ordered Sr$_{0.5}$Ba$_{0.5}$O$_{2}$ in C2/m by DFT-PBEsol (remark: without LO-TO splitting) => top zone-centre optical mode 923 1/cm
Ni$_{4}$CuSn$_{2}$Sb in I4/mmm by PET-OMat-S (machine-learned potential) (remark: without LO-TO splitting) => top zone-centre optical mode 227 1/cm
Cu4InSn2Sb in I4/mmm by DFT-PBEsol (remark: without LO-TO splitting) => top zone-centre optical mode 184 1/cm
Fr$_{3}$Bi in P6$_{3}$/mmc by PET-MAD-S 1.6 (machine-learned potential) (remark: without LO-TO splitting) => top zone-centre optical mode 58 1/cm
Hf6NO in R-3 by DFT-PBEsol (remark: without LO-TO splitting) => top zone-centre optical mode 542 1/cm
SrCu$_{3}$ in R-3m by PET-OMat-S (machine-learned potential) (remark: without LO-TO splitting) => top zone-centre optical mode 222 1/cm
Sr2SeI2 in R-3m by DFT (LDA) (remark: without LO-TO splitting) => top zone-centre optical mode 175 1/cm
Ta$_{4}$MoFe$_{3}$ in I4/mmm by MACE-MPA-0 (machine-learned potential) (remark: without LO-TO splitting) => top zone-centre optical mode 256 1/cm
Ga$_{6}$NP$_{4}$As in P3m1 by DFT-PBEsol (remark: without LO-TO splitting) => top zone-centre optical mode 563 1/cm
Nb$_{6}$V in C2/m by PET-OMat-S (machine-learned potential) (remark: without LO-TO splitting) => top zone-centre optical mode 204 1/cm
V$_{2}$Nb$_{3}$MoC$_{4}$ in P3m1 by PET-OMat-S (machine-learned potential) (remark: without LO-TO splitting) => top zone-centre optical mode 643 1/cm
Ti2Co3Zn in P-3m1 by SevenNet-0 (machine-learned potential) (remark: without LO-TO splitting) => top zone-centre optical mode 234 1/cm
Ca$_{4}$Ga$_{6}$O$_{12}$S in I-43m by SevenNet-l3i5+D3(BJ) (machine-learned potential) (remark: without LO-TO splitting) => top zone-centre optical mode 729 1/cm
YLu2Cu3 in P4/mmm by SevenNet-l3i5 (machine-learned potential) (remark: without LO-TO splitting) => top zone-centre optical mode 125 1/cm
Fe$_{3}$Pt$_{2}$Ni in C2/m by DFT-PBEsol (remark: without LO-TO splitting) => top zone-centre optical mode 284 1/cm
TaPd3 in Pmmn by EAM (force field) (remark: without LO-TO splitting) => top zone-centre optical mode 201 1/cm
V$_{5}$Pd in C2/m by MEAM (force field) (remark: doubtful: it relaxed to a cell whose proportions differ from the given one's by over 8%; without LO-TO splitting) => top zone-centre optical mode 261 1/cm
Nb6Re7 in R-3m by PET-OMat-S (machine-learned potential) (remark: without LO-TO splitting) => top zone-centre optical mode 257 1/cm
Ti5In4Si in P4/mmm by MACE-MPA-0 (machine-learned potential) (remark: without LO-TO splitting) => top zone-centre optical mode 323 1/cm
VFe$_{2}$Ni$_{5}$ in I4/mmm by DFT-r2SCAN (remark: doubtful; without LO-TO splitting) => top zone-centre optical mode 311 1/cm
Mo$_{3}$Pd in Pm-3n by SevenNet-0 (machine-learned potential) (remark: without LO-TO splitting) => top zone-centre optical mode 221 1/cm
LaZrAs$_{2}$ in R-3m by SevenNet-l3i5 (machine-learned potential) (remark: without LO-TO splitting) => top zone-centre optical mode 195 1/cm
CaMg$_{5}$Se$_{6}$ in C2/m by PET-MAD-S 1.6 (machine-learned potential) (remark: without LO-TO splitting) => top zone-centre optical mode 325 1/cm
CS$_{2}$ in P4$_{2}$/mnm, P = 0.5 GPa by DFT (LDA) (remark: without LO-TO splitting) => top zone-centre optical mode 1540 1/cm [observed: CS2 (Cmce) at ambient pressure: highest zone-centre phonon = 1530 cm⁻¹ (ATR infrared)]
WCu$_{3}$Ni$_{4}$ in I4/mmm by MACE-MPA-0 (machine-learned potential) (remark: without LO-TO splitting) => top zone-centre optical mode 249 1/cm
Co$_{2}$Ga$_{2}$Se$_{5}$ in P-3m1 by rVV10 (remark: without LO-TO splitting) => top zone-centre optical mode 277 1/cm
ZnInPSe in R3m by BLYP (remark: without LO-TO splitting) => top zone-centre optical mode 299 1/cm
FeRhCu$_{2}$ in P4/mmm by PET-OMat-S (machine-learned potential) (remark: without LO-TO splitting) => top zone-centre optical mode 247 1/cm
TaSSe, two-dimensional crystal by DFT-PBEsol (remark: without LO-TO splitting) => top zone-centre optical mode 364 1/cm
C24H12Cl4N4O2S8 in P-1, at 2 GPa by r2SCAN+D3(BJ) (remark: without LO-TO splitting) => top zone-centre optical mode 3296 1/cm
K3NaAu2As2 in Pm by PET-OMAD-S (machine-learned potential) (remark: without LO-TO splitting) => top zone-centre optical mode 216 1/cm
Mg4STe3 in R3m by DFT (LDA) (remark: without LO-TO splitting) => top zone-centre optical mode 369 1/cm